r2SCAN predicts that a Hg-on-Al substitution (site 2 of 2) in ScInAl₂S₆ (scandium indium aluminum sulfide) [R3, no. 146] (doped with 25% mercury) (remark: doubtful) has a mean distance from the doped site to its 6 nearest neighbours of 2.748 Å.

PBEsol gives 3C-SiC [F-43m] a lattice constant a of 4.364 Å, a density of 3.204 g/cm³, a mean distance to the nearest neighbour of 1.890 Å and a mean distance from C to its 4 nearest neighbours of 1.890 Å. In the lab, it shows a = 4.36 Å (3C, 300 K) and a density of 3.2 g/cm³ (β, powder).

PBE predicts that the (110) surface of VMn [Pm-3m] (4.1 Å film) (remark: doubtful) has a work function of 4.52 eV.

LDA gives neutral antisite In on the Sb sublattice in InSb (indium antimonide) [P3m1, no. 156] (Sb-rich case, periodic cell with 36 atoms) (remark: doubtful: it includes the strain energy of another functional's geometry) a formation energy of 1.35 eV.

PBEsol gives the (112̄0) facet of WP (tungsten phosphide) [P6̄m2, no. 187] (4.8 Å thick film) a work function of 4.54 eV.

PBEsol gives a neutral N interstitial in W2B [I4/mcm] (24-atom cell, W-rich) a formation energy of 2.11 eV.

optB88-vdW gives a neutral Ti vacancy in TiSi2C3 [I-4m2] (54-atom cell) (remark: doubtful: the moment doesn't fit the electron count, so bands are partly filled on this k-mesh) a net spin moment of the cell of 0.957 μB and a largest spin moment on one atom of 0.173 μB.

PBEsol predicts that the (110) facet of NiRu intermetallic [P4/mmm, no. 123] (7.2 Å thick film) has a surface energy of 2.95 J/m².

LDA gives TiS₃ (titanium sulfide) [P2₁/m, no. 11] (remark: doubtful: the gap is so narrow that the bands may be crossed or inverted) a calculated smallest direct gap of 0.206 eV. In experiments on it, the band gap is 0.9 eV (77 K, photocurrent spectroscopy).

PBEsol predicts that a neutral N vacancy (next to 3 Si) in Ge3Si3N8 [P-6] (28-atom cell) has a net spin moment of the cell of 0.993 μB and a largest spin moment on one atom of 0.095 μB.

WC predicts that In₂PSb [P3m1, no. 156] (remark: doubtful: it includes the strain energy of another functional's geometry) has a formation energy of -0.07 eV per atom.

PBE+D3(BJ) gives Al₃In₂Ga₃N₈ (aluminum indium gallium nitride) [P4̄, no. 81] (remark: doubtful: it includes the strain energy of another functional's geometry) an energy of mixing from In5Ga3N8 and Al5Ga3N8 in the P-4 structure of 31.69 meV/atom.

PBEsol gives a Co-on-Ru substitution in RuNiAl₄ intermetallic [R3̄m, no. 166] (1-in-4 replacement) a substitution energy of -0.06 eV.

SCAN predicts that RbSrAu10 [P6/mmm] (remark: doubtful: it includes the strain energy of another functional's geometry) has an energy of mixing from RbAu5 and SrAu5 in the P6/mmm structure of 9.062 meV/atom.

SevenNet-l3i5 (machine-learned potential) gives TiWAl4 [Amm2] a bulk modulus of 129 GPa.

PBE predicts that neutral antisite Ta on the Ti sublattice in TiTaSi₄ (titanium tantalum silicide) [F222, no. 22] (36 atoms per supercell) has a mean outward shift of the defect site's first shell of neighbours of 0.016 Å and a largest shift of a host atom of 0.043 Å.

r2SCAN gives a neutral W vacancy defect (site 1 of 2) in TaW₂Mo₂C₅ (tantalum tungsten molybdenum carbide) [P3m1, no. 156] (40 atoms per supercell) a density of states within about 0.4 eV of the Fermi level of 0.283 states/eV per atom.

MACE-MPA-0 (machine-learned potential) gives BaSc₂ZrO₆ (barium scandium zirconium oxide) [Pmc2₁, no. 26] a volume of 13.1 Å³ per atom.

LDA predicts that LaYAl₂O₆ (lanthanum yttrium aluminum oxide) [R32, no. 155] has a formation energy of -3.77 eV per atom.

PBE predicts that tetragonal LaC₂ [I4/mmm, no. 139] (remark: doubtful: it includes the strain energy of another functional's geometry) has a formation energy of -0.18 eV per atom. Measurements on it find a formation enthalpy of -17 kcal/mol (298 K).

PBEsol predicts that the (001) surface of TlCl [Fm-3m] (6.5 Å film) has an electron affinity of 2.41 eV.

r²SCAN+D4 gives Bi₂Te₃ (bismuth telluride) [R3̄m, no. 166] (remark: doubtful: it includes the strain energy of another functional's geometry) a formation energy of -0.26 eV per atom. In experiments on Bi2Te3 (R-3m), the formation enthalpy is -77.4 kJ/mol, or -0.16 eV/atom (298 K).

r2SCAN gives Cd substituting for In in InS [Pnnm] (1 in 16) a lattice constant a of 4.503 Å, a lattice constant b of 10.80 Å, a lattice constant c of 3.979 Å, a mean distance from the doped site to its 4 nearest neighbours of 2.647 Å and a change in volume per atom of -2.612 %.

PBE predicts that the (110) facet of PbLi₂Sn intermetallic [Fm3̄m, no. 225] (9.9 Å thick film) has a work function of 3.50 eV.

PBE gives O substituting for N (site 2 of 2) in β-Sn3N4 [P63/m] (1 in 16) a substitution energy of -2.39 eV.

rigid-ion Morse (force field) gives the (010) facet of GeSnO₄ [Cmmm, no. 65] (13.3 Å thick film) a surface energy of 1.89 J/m².

LDA gives the (010) facet of In₂SbBi [P2₁/m, no. 11] (4.8 Å thick film) a work function of 4.43 eV.

HSE06@PBE predicts that the (100) facet of LiBaGaP₂ (lithium barium gallium phosphide) [I4̄m2, no. 119] (7.9 Å thick film) has a calculated band gap of 0.68 eV.

r2SCAN gives the (100) surface of BaTeS2 [P-421m] (10.8 Å film) a surface energy of 0.38 J/m².

LDA+U gives rhombohedral CrCl₃ a net magnetic moment of 0.75 μB per atom. Experiment gives it a saturation moment per atom of 0.75 μB (rhombohedral low-temperature phase, in a saturating field, 2 K, magnetization).

PET-OMAD-S (machine-learned potential) gives SbSe₃ [P4/mmm, no. 123] a volume of 23.5 Å³ per atom.

MACE-MPA-0 (machine-learned potential) gives neutral antisite Au on the In sublattice in AuAg₉In₂ intermetallic [P4/mmm, no. 123] (24-atom supercell, referenced to the pure elements) a formation energy of 0.01 eV.